Compound	Space group	System	Functional	Remark	Result	expt.
Ba2 Li1 Pd1	R3m	-	r2SCAN	doubtful: differences from other cells or methods may come from unequal k-meshes, smearings or other settings; without LO-TO splitting	highest optical phonon frequency at Γ 317 cm⁻¹	-
LiB	P63/mmc	on the lattice of IrB	r2SCAN+SOC	-	mean density of states in a window of roughly ±0.2 eV centred on EF 0.412 states/eV per atom; average band velocity magnitude at EF 6.228 10⁵ m/s	-
La4 S2 Se1 Si1	P2/m	-	r2SCAN	-	mean density of states in a window of roughly ±0.2 eV centred on EF 0.402 states/eV per atom	-
Zn3PCl3	Pm	-	HSE06	-	lowest ω_opt(Γ) (< 0 if imaginary) 54.56 cm⁻¹	-
wolframite-type MgMoO4	P2/c	at 4 GPa	r2SCAN+D3(BJ)	-	static relative permittivity 13.8	MgMoO4 (C2/m) at ambient pressure: static permittivity 7.07 (ceramic, microwave frequency)
Cu1 In1 O3 Sr2 Te1	P4/nmm	-	HISS+SOC	without LO-TO splitting	highest optical phonon frequency at Γ 651 cm⁻¹	-
Mo4 Nb1 Ti1	Cmmm	-	HSE06	-	computed band gap 0.00 eV	-
Hf1 K2 Se3 Sn1 Te1	Pm	-	PBEsol	-	cell volume per atom 29.0 Å^3/atom	-
Hf2 Se4 Ta1 Te2	P3m1	+1% [1-100] uniaxial strain, lateral dimensions fixed	vdW-DF-cx	-	mean density of states in a window of roughly ±0.2 eV centred on EF 0.379 states/eV per atom	-
Al6 As5 Sb1	P3m1	-	PBEsol	without LO-TO splitting	highest optical phonon frequency at Γ 380 cm⁻¹	-
Pb3 S2 Se1	P4/mmm	-	HSE12s	-	computed lowest direct bandgap 0.636 eV	-
YHBr2	P63/mmc	-	rSCAN	-	harmonic mean of the directional hole effective masses 1.717 m_0	-
wurtzite MgSe	P63mc	+1.2% biaxial strain in the (10-10) plane	r2SCAN	-	ΔE vs. the undeformed cell 1.689 meV atom⁻¹; avg. in-plane stress (+ = tension) 0.880 GPa	-
Al2 B1	P-3m1	-	PBEsol+D3	doubtful: it includes the strain energy of another functional's geometry	ΔEf 0.00 eV/atom	-
SrLa2S2F4	I4/mmm	+1% biaxial strain in the (001) plane, other dimensions held	GW (G0W0@HSE06)	-	computed band gap 3.70 eV	-
Ga	R-3m	at 1 gigapascals	HSE06	without LO-TO splitting	highest optical phonon frequency at Γ 288 cm⁻¹	Ga (Cmce) at ambient pressure: highest zone-centre phonon 246 cm⁻¹ (Raman scattering)